Within HSEsol, ordered Mg0.2Cd0.4Zn0.4S in Imm2 (+1% biaxial strain in the (001) plane, other dimensions held) is found to have a calculated E_gap of 2.66 eV.
Sc3Ga2Al2N7 in R-3m (on the lattice of Sc3In2Al2N7) was studied in LAK, where its calculated E_gap equals 1.14 eV.
Hf2ZrSeTe5 in P3m1 (at 8 GPa) was studied in HSE06+D3(BJ), where its calculated E_gap equals 0.00 eV.
molybdenum in P6/mmm was studied in r²SCAN, where its calculated E_gap equals 0.00 eV. As measured, Mo (phase not stated) has a band gap of 0 eV (a metal, no gap).
ScSbTe in P4/nmm (on the lattice of ScSbSe) was studied in r²SCAN, where its calculated E_gap equals 0.00 eV.
MoAl2 in P2/m (on the lattice of TiAl2) was studied in HSE03, where its calculated E_gap equals 0.00 eV. As measured, unstrained MoAl2 (phase not stated) has a band gap of 0 eV (metallic, no gap).
ordered InSbS1.5Se1.5 in R3m was studied in HSE06+D3(BJ), where its calculated E_gap equals 1.23 eV.
Within GGA-PBEsol, LaAgMo2O8 in I-4 is found to have a calculated E_gap of 2.38 eV.
Within HSE, Ta2Ir in I4/mmm is found to have a calculated E_gap of 0.00 eV.
Within HSE, rhombohedral antimony in R-3m (+2.25% shear strain between [1-100] and [0001]) is found to have a calculated E_gap of 0.00 eV. As measured, unstrained Sb (amorphous) has a band gap of 0.1 eV.
Within OFR2, PtTe in R-3m (-1.6% biaxial strain in the (0001) plane) is found to have a calculated E_gap of 0.00 eV. As measured, unstrained PtTe (R-3m) has a band gap of 0 eV (a metal, no gap).
Within sX-LDA, RbAg2RhF6 in R-3 is found to have a calculated E_gap of 4.15 eV.